{"formula": "AlGaO3", "sg": "R3c", "case": "+2.4% biaxial strain in the (0001) plane", "xc": "LDA", "volume [Å3/atom]": 9.2}
{"formula": "In6BAs7", "sg": "No. 160", "xc": "GFN1-xTB (tight binding)", "volume [Å3/atom]": 25.9}
{"formula": "Mg2GeZnS4", "sg": "P4mm", "xc": "PET-OMAD-S (machine-learned potential)", "volume [Å3/atom]": 17.4}
{"formula": "ordered Ta0.5Nb0.5Fe2Al", "sg": "No. 166", "xc": "PBE", "volume [Å3/atom]": 12.9}
{"formula": "Nb4AsP3", "sg": "C2", "xc": "r²SCAN", "volume [Å3/atom]": 16.3}
{"formula": "SnS2", "sg": "No. 227", "case": "+2.25% biaxial strain in the (001) plane", "xc": "PBE+D3(BJ)", "volume [Å3/atom]": 23.9}
{"formula": "Sc2BiAlO6", "sg": "R3", "xc": "PBEsol", "volume [Å3/atom]": 11.5}
{"formula": "LaAgSb2", "sg": "No. 129", "case": "+2.4% biaxial strain in the (100) plane", "xc": "PBEsol", "volume [Å3/atom]": 26.2}
{"formula": "Ga3Al3As5Sb", "sg": "Cm", "case": "+1% biaxial strain in the (001) plane", "xc": "PBE", "volume [Å3/atom]": 25.2}
{"formula": "PtAu", "sg": "No. 221", "xc": "PW91", "volume [Å3/atom]": 16.8}
{"formula": "Rh2NiCu2Al5", "sg": "No. 12", "case": "-1.6% uniaxial strain along [010]", "xc": "SevenNet-0 (machine-learned potential)", "volume [Å3/atom]": 14.1}
{"formula": "ordered K0.5Li0.5TaO3", "sg": "No. 155", "case": "at 2 GPa", "xc": "r²SCAN", "volume [Å3/atom]": 11.9}
{"formula": "ordered In0.5Ga0.5Se", "sg": "No. 160", "xc": "MACE-MPA-0+D3(BJ) (machine-learned potential)", "volume [Å3/atom]": 27.6}
{"formula": "TaMo3S8", "sg": "Imm2", "case": "-1.5% biaxial strain in the (010) plane", "xc": "rev-vdW-DF2", "volume [Å3/atom]": 17.7}
{"formula": "R8 Ge", "sg": "No. 148", "xc": "PET-OMat-S (machine-learned potential)", "volume [Å3/atom]": 21.7, "experiment": "Ge (Fd-3m): volume = 22.63 Å³/atom (diffraction)"}
{"formula": "ordered W0.25Mo0.75S1.5Se0.5", "sg": "No. 8", "case": "at 1.5 GPa", "xc": "r2SCAN+D3(BJ)", "volume [Å3/atom]": 18.0}
{"formula": "In3GaAlSb5", "sg": "R3m", "xc": "LDA", "volume [Å3/atom]": 31.8}
{"formula": "Al2B4N5P", "sg": "No. 156", "case": "at 1.5 GPa", "xc": "r2SCAN+D3(BJ)", "volume [Å3/atom]": 11.5}
{"formula": "1T-HfS2", "case": "-1% uniaxial strain along [1-100]", "xc": "PBE+D3(BJ)", "volume [Å3/atom]": 21.4}
{"formula": "SnGeO4", "sg": "P-421m", "xc": "MACE-MPA-0+D3(BJ) (machine-learned potential)", "volume [Å3/atom]": 10.9}
{"formula": "Ag2MgHgAs2S6", "sg": "P1", "case": "+0.75% uniaxial strain along [100]", "xc": "r²SCAN", "volume [Å3/atom]": 22.3}
{"formula": "LaScAl2O6", "sg": "No. 123", "xc": "PBE", "volume [Å3/atom]": 10.4}
{"formula": "Pb3FeN3", "sg": "P63/m", "xc": "LDA", "volume [Å3/atom]": 17.9}
{"formula": "AlTaO4", "sg": "No. 12", "case": "+4.5% uniaxial strain along [010]", "xc": "PBE", "volume [Å3/atom]": 12.4, "experiment": "unstrained AlTaO4 (C2/m): volume = 11.73 Å³/atom (diffraction)"}
{"formula": "cubic GaSb", "xc": "SevenNet-0 (machine-learned potential)", "volume [Å3/atom]": 30.0}
{"formula": "ordered NbAs0.5P0.5", "sg": "No. 44", "case": "+1% biaxial strain in the (001) plane", "xc": "PET-OMAD-S (machine-learned potential)", "volume [Å3/atom]": 16.5}
{"formula": "ordered In0.5Al0.5Sb", "sg": "No. 160", "xc": "PBE+D3", "volume [Å3/atom]": 32.7}
{"formula": "wurtzite CdTe", "sg": "P63mc", "xc": "Stillinger-Weber (force field)", "volume [Å3/atom]": 34.0, "experiment": "CdTe (F-43m): volume = 34.01 Å³/atom (diffraction)"}
{"formula": "K2SeBr6", "sg": "No. 225", "xc": "PBEsol", "volume [Å3/atom]": 30.8, "experiment": "volume = 30.91 Å³/atom (diffraction)"}
{"formula": "ordered Hf0.5Ti0.5O2", "sg": "No. 47", "case": "-3.6% uniaxial strain along [100]", "xc": "r²SCAN", "volume [Å3/atom]": 11.3}
{"formula": "Al2NP", "sg": "No. 160", "case": "-2.25% uniaxial strain along [0001]", "xc": "PBE", "volume [Å3/atom]": 15.1}
{"formula": "Cs2ScInI6", "sg": "No. 225", "xc": "PBE", "volume [Å3/atom]": 48.7}